Simulation summary

## CdNiSe2 (R3m), +1.6% biaxial strain in the (0001) plane
PET-OMat-S (machine-learned potential) results
atomic volume: 24.2 Å^3/atom

## ZrTi2NiSi4 (Pm)
GGA-PBE results
atomic volume: 15.0 Å^3/atom

## hafnium oxide (P42/nmc)
GGA-PBE results
atomic volume: 11.3 Å^3/atom
expt.: HfO2 (P21/c): volume = 11.53 Å³/atom (diffraction)

## ZrVMn intermetallic (Imma)
MACE-MPA-0 (machine-learned potential) results
atomic volume: 15.4 Å^3/atom

## aluminum nitride (P-6m2)
r2SCAN+rVV10 results
atomic volume: 11.9 Å^3/atom
expt.: AlN (P63mc): volume = 10.43 Å³/atom (diffraction)

## cubic perovskite TlCrF3
GGA-PBEsol results
atomic volume: 14.4 Å^3/atom

## AuAg3In2 intermetallic (P-6m2), (0001)-plane biaxial strain: +1.2%
GGA-PBEsol results
atomic volume: 18.8 Å^3/atom

## niobium zirconium titanium oxide (NbZrTi2O8) (Imm2)
SevenNet-0 (machine-learned potential) results
atomic volume: 11.8 Å^3/atom

## copper iodide (Cu2I3) (R-3c), pressurized to 8 GPa
GFN1-xTB (tight binding) results
atomic volume: 25.1 Å^3/atom

## ordered Ge0.75Si0.25O2 (Immm), -3.6% uniaxial deformation along [100]
PET-OMat-S+D3(BJ) (machine-learned potential) results
atomic volume: 9.1 Å^3/atom

## simple cubic bismuth
PBEsol+D3(BJ) results
atomic volume: 32.1 Å^3/atom
expt.: Bi (R-3m): volume = 35.39 Å³/atom (diffraction)

## ordered HgS0.6Se0.2Te0.2 (R3m), (0001)-plane biaxial strain: -4.5%
Stillinger-Weber (force field) results
atomic volume: 25.9 Å^3/atom